Simulation summary

Crystal, Symmetry, Case, Method, Remark, Result, lab value
ordered Sc0.2In0.8N(010) slab, Cm, d_slab = 3.5 Å, r²SCAN, -, ionization potential (IP) 4.82 eV, -
Be6NiO8, Fm-3m, -, HSE06, doubtful, harmonic mean of the directional hole effective masses 1.282 m_0, -
AlNiPtCo(11-20) slab, R3m, d_slab = 4.0 Å, r²SCAN, -, electronic density of states near the Fermi level (within about 0.2 eV) 0.599 states/eV per atom; spin polarization near the Fermi level -30.74 %; largest local magnetic moment (spin contribution) 1.896 Bohr magnetons, -
Bi2CuU, P4/nmm, -, r2SCAN+SOC, not the ground state, electronic density of states near the Fermi level (within about 0.2 eV) 0.633 states/eV per atom; largest local magnetic moment (spin contribution) 2.458 Bohr magnetons; largest single-atom μ_orb (magnitude) 1.908 Bohr magnetons, -
Al5Rh4Ir, P4/mmm, -, PBEsol, -, electronic density of states near the Fermi level (within about 0.4 eV) 0.317 states/eV per atom, -
ordered In0.5Al0.25Ga0.25S0.75Se0.25, -, isolated sheet, PBEsol, doubtful, ionization potential (IP) 6.28 eV, -
WSeTe, Pmmn, -, SCAN+rVV10, -, calculated largest gap near E_F 0.991 eV; calculated E_gap (HOMO-LUMO) 0.991 eV, -
SnCaSr, P-62m, -, PBEsol, -, average volume per atom 33.9 A^3/atom, SnCaSr (Pnma): volume = 35.12 Å³/atom (diffraction)
Cs3SbTe3, R3m, -, WC, -, harmonic mean of the directional hole effective masses 1.184 m_0, -
Pt2HfO6, P-31m, "neutral hafnium self-interstitial (Hf_i), relative to the pure elements, supercell of 27 atoms", HSE06, doubtful: it includes the strain energy of another functional's geometry, energy of formation -2.33 eV, -
MoNbSe2Te2, Cm, "isolated sheet, 1-layer-thick film", r2SCAN+D3(BJ), doubtful, electron work function 5.04 eV, -
ordered Hf0.5Ti0.5S2, -, "tantalum dopant on a hafnium site (TaHf) in a sheet, site fraction 1/6", r²SCAN, -, unit cell dimension a 3.521 Å; unit-cell edge length b 6.096 Å; thickness between the outermost atoms 2.909 Å; average distance from the impurity site to the 6 nearest atoms 2.452 Å; per-atom area change ΔA/A_0 -1.315 %, -